Computed values

Ga (space group Cmce)
functional: optB88-vdW
remark: without LO-TO splitting
top zone-centre optical mode: 214 cm-1
observed: highest zone-centre phonon = 246 cm⁻¹ (Raman scattering)

rock-salt ZrN (space group No. 225)
functional: r²SCAN
remark: without LO-TO splitting
top zone-centre optical mode: 488 cm-1

tetragonal PtMo2Ti (space group No. 131)
functional: EAM (force field)
remark: without LO-TO splitting
top zone-centre optical mode: 464 cm-1

α-Mg, under biaxial strain of +1.5% in the (0001) plane, other dimensions fixed
functional: EAM (force field)
remark: without LO-TO splitting
top zone-centre optical mode: 244 cm-1
observed: unstrained Mg (hcp, P63/mmc): highest zone-centre phonon = 7.23 THz (290 K, Γ3+ mode, from force-constant fit to measured phonon data)

C15 Pt2Na (space group No. 227)
functional: PET-OMAD-S (machine-learned potential)
remark: without LO-TO splitting
top zone-centre optical mode: 250 cm-1

GaBP2 (space group P3m1), at 3 GPa
functional: PBEsol
remark: without LO-TO splitting
top zone-centre optical mode: 723 cm-1

tetragonal ordered Ge0.375Si0.625 (space group No. 115)
functional: PET-OMAD-S (machine-learned potential)
remark: without LO-TO splitting
top zone-centre optical mode: 471 cm-1

cubic ZnLa (space group No. 221)
functional: PBEsol
remark: without LO-TO splitting
top zone-centre optical mode: 122 cm-1

cuprite Cu2O, +0.5% uniaxial strain parallel to [001]
functional: rigid-ion Morse (force field)
remark: without LO-TO splitting
top zone-centre optical mode: 710 cm-1
observed: unstrained Cu2O (Pn-3m): highest zone-centre phonon = 79 meV (Γ4- (Γ15-) mode)

hexagonal NbTiN2 (space group No. 187)
functional: r²SCAN
remark: without LO-TO splitting
top zone-centre optical mode: 627 cm-1

hexagonal Al2Ta (space group No. 191)
functional: PET-OMAD-S (machine-learned potential)
remark: without LO-TO splitting
top zone-centre optical mode: 400 cm-1

rock-salt TiN
functional: PET-OMAD-S (machine-learned potential)
remark: without LO-TO splitting
top zone-centre optical mode: 533 cm-1

α-MoB2 (space group P6/mmm), at 16 GPa
functional: r²SCAN
remark: without LO-TO splitting
top zone-centre optical mode: 919 cm-1

LiSbTe2 (space group R-3m)
functional: LDA
remark: without LO-TO splitting
top zone-centre optical mode: 223 cm-1

hexagonal VC2 (space group No. 191), with the lattice vectors of VB2
functional: r²SCAN
remark: doubtful; without LO-TO splitting
top zone-centre optical mode: 420 cm-1

tetragonal Ru3Ag (space group No. 139)
functional: PET-OMat-S (machine-learned potential)
remark: without LO-TO splitting
top zone-centre optical mode: 216 cm-1

zinc-blende AlP (space group F-43m), +1.6% biaxial strain in the (110) plane, other dimensions held
functional: LDA
remark: without LO-TO splitting
top zone-centre optical mode: 430 cm-1
observed: unstrained AlP (zincblende, F-43m): zone-centre TO phonon = 54.5 meV

antifluorite Na2Te
functional: PBEsol
remark: without LO-TO splitting
top zone-centre optical mode: 157 cm-1

tetragonal GaIn2Sb3 (space group No. 119)
functional: PBEsol
remark: without LO-TO splitting
top zone-centre optical mode: 200 cm-1

HT-CoLiO2
functional: PET-OMAD-S (machine-learned potential)
remark: without LO-TO splitting
top zone-centre optical mode: 594 cm-1
observed: highest zone-centre phonon = 595 cm⁻¹ (rhombohedral layered, Raman spectroscopy)

rhombohedral GaAl2ScN4 (space group No. 166)
functional: PET-OMat-S (machine-learned potential)
remark: without LO-TO splitting
top zone-centre optical mode: 735 cm-1

tetragonal Zn2CdSeTe2 (space group No. 119)
functional: PET-OMat-S+D3(BJ) (machine-learned potential)
remark: without LO-TO splitting
top zone-centre optical mode: 197 cm-1

hcp Li
functional: PBEsol
remark: without LO-TO splitting
top zone-centre optical mode: 308 cm-1

NiRhAl (space group P3m1)
functional: PBEsol
remark: without LO-TO splitting
top zone-centre optical mode: 389 cm-1

cubic C (space group No. 227)
functional: MEAM (force field)
remark: without LO-TO splitting
top zone-centre optical mode: 740 cm-1
observed: highest zone-centre phonon = 1332 cm⁻¹ (diamond, single crystal, Raman)

wurtzite CdTe (space group P63mc), at 6 GPa
functional: PBEsol
remark: without LO-TO splitting
top zone-centre optical mode: 176 cm-1
observed: CdTe (F-43m) at ambient pressure: highest zone-centre phonon = 141 cm⁻¹ (Raman scattering)

rhombohedral Al2Li3 (space group No. 166)
functional: PBEsol
remark: without LO-TO splitting
top zone-centre optical mode: 397 cm-1

rock-salt PbSe
functional: PET-OMat-S (machine-learned potential)
remark: without LO-TO splitting
top zone-centre optical mode: 26 cm-1
observed: zone-centre TO phonon = 44 cm⁻¹ (300 K)

trigonal WSi3C4 (space group No. 156)
functional: PBEsol
remark: without LO-TO splitting
top zone-centre optical mode: 831 cm-1

epsilon-TiH2, 9 GPa
functional: PBEsol
remark: without LO-TO splitting
top zone-centre optical mode: 1449 cm-1

RbLaS2 (space group R-3m)
functional: PBEsol
remark: without LO-TO splitting
top zone-centre optical mode: 237 cm-1

hexagonal close-packed Re, (0001)-plane biaxial strain: -2.4%
functional: r²SCAN
remark: without LO-TO splitting
top zone-centre optical mode: 130 cm-1